Within PBEsol, ZrTi3Si2Ge2 (Pm) is found to have an electronic density of states near the Fermi level (within about 0.2 eV) of 0.375 states/eV per atom, a VRH shear modulus G of 85.31 GPa, a Young's modulus (Voigt–Reuss–Hill average) of 213.9 GPa, a ν (Hill average) of 0.254, a speed of sound (longitudinal, polycrystalline) of 6.714 km s⁻¹ and an isotropic aggregate VS of 3.856 km s⁻¹. Within rSCAN, the Sr-Pt-Ga compound SrPt3Ga2 (P6/mmm, No. 191) is found to have an enthalpy of formation of -0.9 eV atom⁻¹. Within r2SCAN, palladium iridium germanide (PdIrGe2) (Pmc2_1, No. 26) is found to have a dimensionless electron–phonon coupling λel-ph of 0.253 and an electron mean free path at 300 K of 11.34 nm. Zn3Be2S3Se2 (R3m, No. 160) was studied in PBEsol (remark: doubtful), where its lattice contribution to the c-axis thermal conductivity at 300 K equals 12.07 W/mK. Within vdW-DF3-opt2, SiC (Cmmm) (at 2 GPa) is found to have a volume of 14 Å^3/atom. Measurements on SiC (R3m) at ambient pressure find a volume of 10.33 Å³/atom (diffraction). Within HSE06+D3(BJ), PtTaS3Se (P3m1, No. 156) is found to have a calculated band gap Eg of 0.0 eV. GdGa3O6 (R3) was studied in PET-OMat-S (machine-learned potential), where its volume equals 11 Å^3/atom. Mg2STe (P3m1) was studied in DSH, where its calculated smallest valence-to-conduction band gap at the same k-point equals 2.903 eV.